Computed values

filled beta-Mn-type Mo3Ni2N, neutral interstitial hydrogen, 24-atom supercell, referenced to the pure elements by WC (remark: doubtful: it includes the strain energy of another functional's geometry) → ΔE_f 0.01 eV
SiAsS [P-1], sheet, 1 layer by MACE-MPA-0+D3(BJ) (machine-learned potential) → energy of cleavage 0.30 J m-2
ZrCo4P2 [P4_2/mnm, no. 136], neutral vacancy on the zirconium sublattice, simulation box of 28 atoms by DFT (PBEsol) → near-Fermi-level density of states (DOS, window half-width ≈ 0.4 eV) 1.074 states/eV per atom, total spin magnetic moment of the cell 0.000 μ_B, maximum spin magnetic moment on a single atom 0.000 μ_B
Sc3CP [Cmcm] by PET-OMAD-S (machine-learned potential) → volume 16.1 Å^3/atom
Ag2Sb2Se5S [Cm, no. 8] by r2SCAN+D3(BJ) (remark: doubtful: it includes the strain energy of another functional's geometry) → enthalpy of mixing ΔH_mix from the C2/m end members AgSbSe3 and AgSbS3 4.065 meV/atom
SrLaGa2 [P21/m] by MACE-MPA-0 (machine-learned potential) → bulk modulus K 33 GPa
ScHfAg [Pnma], (010) surface, 9.5 Å film by DFT (PBEsol) → workfunction 3.39 eV
Cu2MoTe4 [I-4, no. 82], neutral molybdenum antisite on the copper site, 35-atom supercell, referenced to the pure elements by WC (remark: doubtful: it includes the strain energy of another functional's geometry) → ΔE_f 1.03 eV
ordered SnS1.5Te0.5, antimony atom occupying a sulfur lattice site (site 2 of 3) in a sheet, on 1 of 18 sublattice sites by DFT (PBEsol) (remark: doubtful) → workfunction 5.51 eV
Sc3Au2Cu [P4/mmm, no. 123], (101) slab, 12.6 Å thick by r2SCAN+SOC (remark: doubtful: it includes the strain energy of another functional's geometry) → surface formation energy 1.56 J m-2
Mn3Re3Cd2Ge4 [Cmmm] by r2SCAN+rVV10 → near-Fermi-level density of states (DOS, window half-width ≈ 0.4 eV) 0.526 states/eV per atom, DOS spin polarization near E_F -38.94 %, maximum spin magnetic moment on a single atom 3.576 μ_B
Ta2Nb2CrN5 [I4mm, no. 107] by r2SCAN meta-GGA (remark: not the ground state) → total magnetic moment per atom 0.30 μB per atom
PdGa3, (100) film, about 8 Å thick by HSE06 hybrid DFT (remark: doubtful) → near-Fermi-level density of states (DOS, window half-width ≈ 0.2 eV) 0.271 states/eV per atom
PtAg2Cu4 [R3m, no. 160], (11-20) slab, 4.1 Å thick by rev-vdW-DF2 → near-Fermi-level density of states (DOS, window half-width ≈ 0.2 eV) 0.566 states/eV per atom
PbTi2SnO6 [Amm2, no. 38] by N12 → volume 13.4 Å^3/atom
Pt2SSe2Te [P2_1, no. 4], two-dimensional crystal, thickness of 2 layers by HSE06 hybrid DFT (remark: doubtful) → ionization energy 6.18 eV
AgZn4 [I4/m, no. 87], (110) slab, 8.7 Å thick by r2SCAN meta-GGA → workfunction 4.23 eV
KLiZnTe2 [C2/m, no. 12], (100) slab, 12.0 Å thick by r2SCAN meta-GGA → surface formation energy 0.33 J m-2
Ti2VC2 [C2/m, no. 12], (001) slab, 16.6 Å thick by r2SCAN meta-GGA → surface formation energy 2.59 J m-2
KCrC4H4O10 [C2/m], neutral O vacancy (site 1 of 3), 40-atom cell, from the pure elements by DFT (PBEsol) → ΔE_f 4.08 eV
KSmPdO3 [C2/m, no. 12] by DFT (PBEsol) → volume 15.0 Å^3/atom; vs expt.: volume = 15.23 Å³/atom (294 K, diffraction)
CdNiF4 [Cmmm] by PET-OMat-S (machine-learned potential) (remark: without LO-TO splitting) → highest optical phonon frequency at Γ 476 1/cm
GaAlBP3 [P3m1, no. 156] by DFT (PBEsol) → calculated largest spacing between adjacent energy levels near the Fermi level 0.772 eV, calculated gap between the highest occupied and lowest unoccupied levels 0.772 eV
SrAu2AgZn2 [P-3m1, no. 164], (10-10) slab, 3.9 Å thick by DFT-LDA (remark: doubtful: it includes the strain energy of another functional's geometry) → surface formation energy 1.17 J m-2